DFT results

* hexagonal Cs2LiGdI6 [P6_3mc, No. 186]: GGA-PBE net spin moment 0.70 μB/atom
* double perovskite Sr2ZnOsO6: r²SCAN net spin moment 0.20 μB/atom
* CaO [P63/mmc]: r²SCAN net spin moment 0.00 μB/atom
* cubic Cs2LiLaI6 [Fm-3m, No. 225]: GGA-PBE net spin moment 0.00 μB/atom
* triclinic ZnNi2F9 [P1, No. 1]: r2SCAN+U net spin moment 0.08 μB/atom
* La7CoN2 [P-3m1]: r²SCAN (remark: the magnetic order is undecided) net spin moment 0.00 μB/atom
* tetragonal CaFe4B4 [P4_2/n, No. 86]: GGA-PBE net spin moment 0.00 μB/atom
* monoclinic Cu11O6 [C2/m, No. 12]: r²SCAN (remark: the magnetic order is undecided) net spin moment 0.00 μB/atom
* tetragonal La5Pt2Bi [I4/mcm, No. 140]: GGA-PBE net spin moment 0.00 μB/atom
* Hf2ZrN2 [R-3m]: r²SCAN net spin moment 0.00 μB/atom
* Cs2AgScF6 [Fm-3m]: PBE0 net spin moment 0.00 μB/atom
* Al2CO [Pna21]: GGA-PBE net spin moment 0.00 μB/atom
* rhombohedral CsAg3Tl2P2 [R-3m, No. 166]: r2SCAN+rVV10 net spin moment 0.00 μB/atom
* monoclinic CoTe2I4 [P2/c, No. 13]: r2SCAN+U+rVV10 net spin moment 0.00 μB/atom
* tetragonal Lu2SeF4 [P4_2/mnm, No. 136]: r2SCANh net spin moment 0.00 μB/atom
* LiSrAs [P-62m]: r2SCAN+rVV10 net spin moment 0.00 μB/atom
* rhombohedral Rb3La2Ta3O12 [R-3m, No. 166]: r²SCAN net spin moment 0.00 μB/atom
* tetragonal gadolinium chromate(V) (GdCrO4) [I4_1/amd, No. 141]: r2SCAN+U net spin moment 1.33 μB/atom; vs experimental value: saturation moment per atom 1.312 μB (powder, 4 K, SQUID magnetometry at 9 T)
* ScNbOs2 [Fm-3m]: r²SCAN net spin moment 0.00 μB/atom
* monoclinic RbSnVSe4 [P2_1, No. 4]: r2SCAN+rVV10 net spin moment 0.00 μB/atom
* full-Heusler Fe2VGe: r²SCAN net spin moment 0.00 μB/atom
* orthorhombic Tl2P2S6 [Immm, No. 71]: r2SCAN+rVV10 net spin moment 0.00 μB/atom
* cubic Cr2OsSi [F-43m, No. 216]: r²SCAN net spin moment 0.00 μB/atom
* hexagonal KAuPb [P6_3/mmc, No. 194]: HSE06 net spin moment 0.00 μB/atom
* rhombohedral dilead trioxide (Pb2O3) [R-3c, No. 167]: r²SCAN net spin moment 0.00 μB/atom
* KCu4S4 [Imm2]: r²SCAN net spin moment 0.00 μB/atom
* tetragonal nido-pentaborane (B5H9) [I4mm, No. 107]: r2SCAN+D4 net spin moment 0.00 μB/atom
* hexagonal Hg3AsSe4Cl [P6_3mc, No. 186]: r2SCAN+rVV10 net spin moment 0.00 μB/atom
* rhombohedral Ho6WO12 [R-3, No. 148]: GGA-PBE (remark: 4f moments left out) net spin moment 0.00 μB/atom
* rhombohedral AsP3S4 [R3m, No. 160]: r2SCAN+D4 net spin moment 0.00 μB/atom
* ZnFe2CrO6 [R3]: r2SCAN+U net spin moment 0.80 μB/atom
* L12 ScPt3: r²SCAN net spin moment 0.00 μB/atom